[SevenNet-l3i5 (machine-learned potential)] Zn₂CdCu₃O₆ in P3m1, no. 156: volume = 12.8 Å³ per atom
[DFT-LDA] Al₄Ni₂IrRu in Pmm2, no. 25: volume = 12.3 Å³ per atom
[r2SCAN+SOC] A15 AuNb₃, biaxially strained by +3% in the (111) plane: volume = 18.1 Å³ per atom [expt.: unstrained AuNb3 (Pm-3n): volume = 17.66 Å³/atom (diffraction)]
[AM05] B2 PtAl in Pm-3m: volume = 14.3 Å³ per atom